3R graphite (C), two-dimensional crystal, 5 layers | rev-vdW-DF2 | mean distance to the nearest neighbour 1.423 Å | height between the outermost atoms 13.29 Å | mean spacing of the layers 3.323 Å
Al3Ni (space group Pm-3m) | EAM (force field) | shear modulus (Hill average) 67.56 GPa | Young's modulus (Hill average) 175.0 GPa | energy of mixing from Ni and Al in the Fm-3m structure -260.6 meV/atom | Poisson's ratio (Hill average) 0.295 | longitudinal speed of sound in a polycrystal 7.423 km/s | transverse speed of sound in a polycrystal 4.001 km/s [lab value: Al3Ni (Pnma): Young's modulus = 138 GPa (single crystal, whisker, along its axis, median)]
(110)-oriented ordered Sn0.5Si0.5O2 surface (space group C222_1), 15.3 Å film | HSE06@PBE | electron affinity 5.2 eV
TiO2(B), (110)-oriented surface, 10.7 Å film | DFT-PBEsol | ionization potential 7.3 eV [lab value: TiO2 (P42/mnm): ionisation energy = 8.2 eV ((110) face)]